Computed values

RhBi (space group No. 129)
functional: r²SCAN
ΔEf: -0.10 eV per atom

LiGdHg₁₆Be₂Se₂₀ (space group No. 1)
functional: HSE
calculated energy gap: 0.72 eV

K2Zn2ZrS5 (space group Cmcm)
functional: r²SCAN
V/N: 23.6 Å³/atom

NaCaPt6Ag2B2 (space group P6/mmm)
functional: r²SCAN
net magnetic moment μ: 0.00 μB/atom

Mn₂Ga₉ (201) (space group No. 14)
functional: r²SCAN
remark: perhaps lowered by a distortion
surface formation energy: 0.83 J/m2

KBa₁₄Bi₆In₆IO₄₂ (space group No. 148)
functional: r²SCANh
V/N: 15.2 Å³/atom

TlErZnS3 (space group R-3m)
functional: r²SCAN+rVV10
modulus of elasticity in shear: 30 GPa
tensile modulus: 77 GPa

CdTe3 (space group P-3m1)
functional: r²SCAN+D4
remark: the magnetic order is undecided
largest site-resolved magnetic moment: 0.36 μB
μ_0M_s: 0.00 T
magnitude of the spin polarization at the Fermi level: 0.00 %

Ag₂₃Hg(AsO₄)₇(SO₄) (space group No. 5)
functional: r²SCAN
incompressibility: 74 GPa

KNa3Ga4Te8 (space group P21)
functional: r²SCAN+rVV10
V/N: 32.3 Å³/atom

Ni₅MnO₆ (space group No. 164)
functional: r²SCAN+U
volumetric mass density: 6.53 g/cm3
energy relative to the most stable decomposition products: 8 meV per atom

K3Er2IrS6 (space group C2/m)
functional: r²SCAN
ΔEf: -1.66 eV per atom

CaLa₇Si₈Te₂₄ (space group No. 146)
functional: r²SCAN+rVV10
V/N: 35.4 Å³/atom

Ca5LaCoGe5 (space group P21/m)
functional: r²SCAN
net magnetic moment μ: 0.00 μB/atom

AgCuZnSiTe₄ (space group No. 7)
functional: HSE
calculated smallest direct gap: 1.15 eV
calculated fundamental gap including spin–orbit effects: 0.98 eV
energy relative to the most stable decomposition products: 17 meV per atom

Sc₃V₆C₈ (space group No. 167)
functional: r²SCAN
remark: the magnetic order is undecided
largest site-resolved magnetic moment: 0.18 μB
μ_0M_s: 0.00 T
magnitude of the spin polarization at the Fermi level: 0.00 %
magnetic energy difference ΔE = E_other − EFM (lowest-energy other order): -1 meV per magnetic atom

Sc₂SnO (10-12) (space group No. 152)
functional: r²SCAN
work function Φ: 3.96 eV

AuIn2 (space group Fm-3m)
functional: GGA-PBEsol
volumetric mass density: 10.13 g/cm3
energy relative to the most stable decomposition products: -53 meV per atom
DOS at EF: 0.34 per eV per atom
experiment: density = 10.3 g/cm³

Rb₂GeO₃ (space group No. 36)
functional: r²SCAN
V/N: 20.1 Å³/atom
experiment: Rb2GeO3 (P21/c): volume = 19.72 Å³/atom (diffraction)

Li₄BeAl₆SiO₈N₄ (space group No. 31)
functional: r²SCAN+rVV10
ΔEf: -2.47 eV per atom

Hf₂Ta₂GaC₃ (space group No. 194)
functional: r²SCAN
net magnetic moment μ: 0.00 μB/atom

Ag₂PbHgTe₄ (space group No. 166)
functional: r²SCAN+rVV10
volumetric mass density: 8.66 g/cm3
energy relative to the most stable decomposition products: 79 meV per atom
E_coh per atom: 2.64 eV per atom
DOS at EF: 0.60 per eV per atom

CaPrAlO₄ (space group No. 107)
functional: r²SCAN
remark: 4f levels left out
calculated energy gap: 3.50 eV

PbSn₃O₈ (space group No. 10), Vac_O[0] defect, O-rich conditions
functional: r²SCAN+rVV10
E_form: 2.67 eV

ZnIn₂SnN₄ (space group No. 31)
functional: r²SCAN+rVV10
volumetric mass density: 6.78 g/cm3
energy relative to the most stable decomposition products: 6 meV per atom
E_coh per atom: 3.85 eV per atom

Sc₃Sb₂Se (space group No. 71)
functional: r²SCAN
ΔEf: -1.35 eV per atom

GaAl₅Sb₆ (space group No. 157)
functional: HSE
calculated smallest direct gap: 1.44 eV
calculated fundamental gap including spin–orbit effects: 1.08 eV

Pt₄Cu (121) (space group No. 87)
functional: r²SCAN
work function Φ: 5.59 eV

ZrZnTl (space group No. 194)
functional: r²SCAN
V/N: 19.9 Å³/atom

Ba₂B₂O₅ (space group No. 60)
functional: r²SCAN
particle elongation (Gibbs–Wulff construction): 1.01
Wulff shape flatness: 1.05
relative area of the most exposed facet family in the Wulff construction: 26 %
average surface energy γ_avg of the Wulff particle: 0.67 J/m2
formation energy of a 5 nm nanoparticle: -2.881 eV per atom
sphericity of the Wulff shape: 0.93

GaTh2N2 (space group P4/nmm), neutral Ga vacancy
functional: DFT-LDA
total magnetic moment difference (cell with one vacancy minus perfect cell): 0.00 μB

Pr₄NiSb₄ (space group No. 215)
functional: r²SCAN
incompressibility: 64 GPa